Calculations on LaMgNi2P2 [#164] (ε_biax = -1% in the (11-20) plane) with PBEsol+DMFT yield a calculated band-gap energy of 0.00 eV.
With r2SCAN meta-GGA, we obtain for Al3CuGaInSe8 [#160] a calculated band-gap energy of 0.38 eV.
With HSE06 hybrid DFT, we obtain for LaNaSr2Te4 [#10] a calculated band-gap energy of 1.68 eV.
With HSE06 hybrid DFT, we obtain for Al3CuNi4 [#123] a calculated band-gap energy of 0.00 eV.
Calculations on CaWO4 [I41/a] (+0.75% shear strain between [001] and [110]) with HSE06 hybrid DFT (remark: doubtful: the cell may not be fully relaxed) yield a calculated band-gap energy of 5.71 eV.
Calculations on L10 NiPd [#123] with HISS (remark: doubtful: it relaxed to a cell whose proportions differ from the given one's by over 8%) yield a calculated band-gap energy of 0.00 eV.
Calculations on ZrS2 [P21/m] with HSE06 hybrid DFT yield a calculated band-gap energy of 1.83 eV. In experiments on ZrS2 (phase not stated), the band gap is 1.68 eV (single crystal, 298 K, indirect, E perpendicular to c, optical transmission).
Calculations on AlInRaTe4 [#23] (+2.4% uniaxial deformation along [100]) with r2SCAN meta-GGA yield a calculated band-gap energy of 1.62 eV.
With HSE06 hybrid DFT, we obtain for O4ScTa [#30] a calculated band-gap energy of 5.29 eV.
Calculations on HfNa2Rb2Te4 [#21] with GW (G0W0 from r2SCAN) yield a calculated band-gap energy of 3.63 eV.
Calculations on Mg2Ti3 [#166] (ε_biax = -0.8% in the (0001) plane) with LDA (VWN) yield a calculated band-gap energy of 0.00 eV.
Calculations on Au2S4W [#121] (lattice parameters set to Ag2WS4 values) with rVV10 yield a calculated band-gap energy of 0.75 eV.
With HSE06 hybrid DFT, we obtain for B2BaHfO6 [#148] (+2% uniaxial deformation along [11-20]) a calculated band-gap energy of 6.52 eV.
With HISS, we obtain for Sc2Y [P6/mmm] a calculated band-gap energy of 0.00 eV.
Calculations on HfNiRuSi2 [#119] with HSE06 hybrid DFT yield a calculated band-gap energy of 0.00 eV.
Calculations on Au2Sn [I4/mcm] with HSEsol yield a calculated band-gap energy of 0.00 eV.
Calculations on Br3Cs5FH [#8] with DD-RSH-CAM+SOC yield a calculated band-gap energy of 5.96 eV.
With r2SCAN meta-GGA, we obtain for Ba10CaLa [#139] (ε_biax = -1% in the (100) plane) a calculated band-gap energy of 0.00 eV.
Calculations on AlCo4GaSn2 [#47] with HSE12s yield a calculated band-gap energy of 0.00 eV.
With HSE06 hybrid DFT, we obtain for AuCuSn [#129] a calculated band-gap energy of 0.00 eV.
With HLE17, we obtain for Fe2Ir3RhTa2 [#69] a calculated band-gap energy of 0.00 eV.
With HSE06 hybrid DFT, we obtain for Ag4CsKRb2Te4 [#12] a calculated band-gap energy of 1.29 eV.
Calculations on GeP2 [#205] with HSE06 hybrid DFT yield a calculated band-gap energy of 0.00 eV.
With HSE06 hybrid DFT, we obtain for Ge2Ni6Si [#189] (ε_biax = +2% in the (0001) plane) a calculated band-gap energy of 0.00 eV.
Calculations on Bi4CaO8Sr [#8] (ε_biax = +1.2% in the (100) plane) with HSE06+D3(BJ) yield a calculated band-gap energy of 3.72 eV.
With r2SCAN meta-GGA, we obtain for zinc-blende InSb [F-43m] (+3.6% uniaxial strain along [110]) (remark: doubtful: the gap is so narrow that the bands may be crossed or inverted) a calculated band-gap energy of 0.06 eV. In experiments on unstrained InSb (zinc blende, F-43m), the band gap is 0.24 eV.
With TPSS, we obtain for MoNbW4 [#12] (+3% uniaxial deformation along [010]) a calculated band-gap energy of 0.00 eV.
Calculations on LiZn2GaAl [F222] with HSE06 hybrid DFT yield a calculated band-gap energy of 0.00 eV.
With SOGGA11, we obtain for SSe4Sr6Te [#12] (lattice parameters set to Ba6STeSe4 values) a calculated band-gap energy of 2.69 eV.
Calculations on CaMgSn [#186] with PBEsol+SOC yield a calculated band-gap energy of 0.00 eV.
With HSE06 hybrid DFT, we obtain for B3InN4 [#215] (ε_biax = +2% in the (111) plane) a calculated band-gap energy of 4.49 eV.
Calculations on CuS3Sn [#148] (-0.75% uniaxial deformation along [0001]) with r2SCAN-L yield a calculated band-gap energy of 0.00 eV.